Computed values

With MACE-MPA-0 (machine-learned potential), we obtain for ordered Zr0.5Ti0.5Si (P2_1/m) (+1% biaxial strain parallel to (010), zero out-of-plane strain) an energy relative to the unstrained cell of 3.439 meV/atom and a mean in-plane stress, positive in tension of 3.304 GPa.

Calculations on iron nickel boride (FeNiB2) (Pmn2_1) ((001) plane strained biaxially by +1%) with DFT-LDA yield a lattice constant a of 3.084 Å, a lattice constant b of 5.103 Å, a lattice constant c of 3.872 Å, a density of 7.423 g/cm³, a mean distance to the nearest neighbour of 1.947 Å and a shortest distance from B to its first shell of neighbours of 1.850 Å.

Calculations on barium strontium hafnium oxide (BaSr2Hf3O9) (P4/mmm) (lattice fixed to that of BaSr2Ru3O9) with DFT (PBEsol) yield a mean distance to the nearest neighbour of 2.123 Å and a mean distance from the Hf site to its 6 nearest neighbours of 1.969 Å.

In the lab, CuAlO2 (R-3m) shows a density of 5.06 g/cm³ (delafossite) and a = 2.854, c = 16.926 Å (delafossite, single crystal, hexagonal setting, single-crystal X-ray diffraction). Calculations on 3R-CuAlO2 with DFT (PBEsol) yield a density of 5.074 g/cm³, a mean distance to the nearest neighbour of 1.878 Å, a lattice constant a of 2.857 Å, a lattice constant c of 17.01 Å and a mean distance from the Al site to its 6 nearest neighbours of 1.913 Å.